We ran HSE06 on CaBiSe3 (C2/m) and found that its computed smallest valence-to-conduction band gap at the same k-point is 1.794 eV.

When CdHOBr (P63mc, No. 186) (+1.5% (0001) biaxial strain) is calculated with HSE06, the computed smallest valence-to-conduction band gap at the same k-point is 2.909 eV.

When HgBiOSe (C2, No. 5) (in the HgBiOS lattice) is calculated with B1WC, the computed smallest valence-to-conduction band gap at the same k-point is 2.313 eV.

We ran GW (G₀W₀@r2SCAN) on HgBe3S2Se2 (Pmm2, No. 25) and found that its computed smallest valence-to-conduction band gap at the same k-point is 2.750 eV.

We ran r2SCAN on YInS2 (R-3m, No. 166) (in the ScInS2 lattice) and found that its computed smallest valence-to-conduction band gap at the same k-point is 1.474 eV.

When SnGe5S2Te4 (Cm) (-2% uniaxial strain along [100]) is calculated with rev-vdW-DF2 (remark: doubtful: the cells may differ in a second way, such as a distortion that only some of them made, so their differences needn't come from the stated change), the computed smallest valence-to-conduction band gap at the same k-point is 0.234 eV.

We ran HSE06 on Al2C (P63/mmc, No. 194) and found that its computed smallest valence-to-conduction band gap at the same k-point is 1.156 eV.

We ran HSE06 on Na2SICl3Br2 (Fmm2, No. 42) and found that its computed smallest valence-to-conduction band gap at the same k-point is 2.282 eV.

When Ga3AlP4 (Pmm2) (on the lattice of Ga3AlAs4) is calculated with LDA, the computed smallest valence-to-conduction band gap at the same k-point is 1.020 eV.

When SrAg2SiSTe3 (Cm) (on the lattice of BaAg2SiSTe3) is calculated with HSE06, the computed smallest valence-to-conduction band gap at the same k-point is 1.692 eV.

When ordered CsLiCdTe1.5Se0.5 (C2, No. 5) is calculated with HSE06, the computed smallest valence-to-conduction band gap at the same k-point is 2.375 eV.

When Pb4ZnS5 (I-4m2) is calculated with HSE06, the computed smallest valence-to-conduction band gap at the same k-point is 1.337 eV.

We ran AK13 on ordered CdSn0.5Ge0.5N2 (I-4, No. 82) and found that its computed smallest valence-to-conduction band gap at the same k-point is 0.884 eV.

When Ra2AuInO4 (P4/mmm, No. 123) (+0.75% (110) biaxial strain) is calculated with B3PW91, the computed smallest valence-to-conduction band gap at the same k-point is 3.099 eV.

We ran M05-2X on BaB2HfO6 (R-3) (+1% uniaxial strain along [11-20]) and found that its computed smallest valence-to-conduction band gap at the same k-point is 9.843 eV.

We ran HSE06+D3(BJ) on HgHBr (P1, No. 1) and found that its computed smallest valence-to-conduction band gap at the same k-point is 2.965 eV.

We ran HSE06 on AlB2Sb3 (P3m1) and found that its computed smallest valence-to-conduction band gap at the same k-point is 0.642 eV.

We ran SCAN0 on CdAs2O6 (cadmium metaarsenate) (P-31m, No. 162) (in the MgAs2O6 lattice) and found that its computed smallest valence-to-conduction band gap at the same k-point is 6.451 eV.

When ZnSiAs2 (I-42d) is measured, the smallest direct gap is 2.13 eV (chalcopyrite, 300 K, A transition, pseudodirect material). We ran HSE06 on chalcopyrite zinc silicon arsenide and found that its computed smallest valence-to-conduction band gap at the same k-point is 1.797 eV.

Measurements on LaSF (P4/nmm) find a band gap of 2.8 eV (optical absorption edge). We ran LDA on LaSF (lanthanum fluoride sulfide) (P-6m2, No. 187) and found that its computed smallest valence-to-conduction band gap at the same k-point is 1.350 eV.

When KZnAs (P63/mmc, No. 194) is calculated with LDA, the computed smallest valence-to-conduction band gap at the same k-point is 0.475 eV.

When CSe2 (carbon diselenide) (Cmce, No. 64) (under an applied pressure of 3 GPa) is calculated with HSE06+D3, the computed smallest valence-to-conduction band gap at the same k-point is 2.298 eV.

When O (oxygen) (Cmcm, No. 63) is calculated with rev-vdW-DF2, the computed smallest valence-to-conduction band gap at the same k-point is 1.054 eV.

When KYS2 (R-3m, No. 166) (+1% (11-20) biaxial strain) is calculated with DD-r2SCANH, the computed smallest valence-to-conduction band gap at the same k-point is 4.895 eV.

We ran DD-PBE0 on ZnAl2O4 spinel (Fd-3m) (-2.25% uniaxial strain along [111], other dimensions held) and found that its computed smallest valence-to-conduction band gap at the same k-point is 7.446 eV.

We ran r2SCAN on ordered Ga0.4Al0.6P (I-4m2, No. 119) (under an applied pressure of 3 GPa) and found that its computed smallest valence-to-conduction band gap at the same k-point is 1.855 eV.

As measured, unstrained SiP (Cmc21) has a band gap of 1.71 eV. When SiP (silicon phosphide) (C2/m, No. 12) (uniaxial [010] strain of -1.5%) is calculated with HSE06+D3(BJ), the computed smallest valence-to-conduction band gap at the same k-point is 1.454 eV, the strain-induced change in total energy is 2.351 meV/atom and the applied uniaxial stress (σ > 0 for tension) is -2.685 GPa.

Experiment gives unstrained LiTaO3 (R3c) a smallest direct gap of 4.9 eV (298 K). When ferroelectric LiTaO3 (R3c) (-1.6% biaxial strain in the (10-10) plane) is calculated with GW (G₀W₀@PBEsol), the computed smallest valence-to-conduction band gap at the same k-point is 5.615 eV.

We ran HSE06 on BaY2S2Se2 (Cccm, No. 66) (in the BaIn2S2Se2 lattice) and found that its computed smallest valence-to-conduction band gap at the same k-point is 2.870 eV.

When Mg5ZnTe6 (P-31m) (+2% uniaxial strain along [0001]) is calculated with HISS+SOC, the computed smallest valence-to-conduction band gap at the same k-point is 0.555 eV, the strain-induced change in total energy is 2.834 meV/atom and the applied uniaxial stress (σ > 0 for tension) is 1.772 GPa.

When Ag2ZnSiSSe3 (Cm, No. 8) (-0.8% (100) biaxial strain) is calculated with DD-r2SCANH, the computed smallest valence-to-conduction band gap at the same k-point is 1.984 eV.

We ran DD-RSH-CAM on ordered MgZn0.5Cd0.5PtO4 (Imm2, No. 44) (uniaxial [010] strain of -1%) and found that its computed smallest valence-to-conduction band gap at the same k-point is 3.998 eV.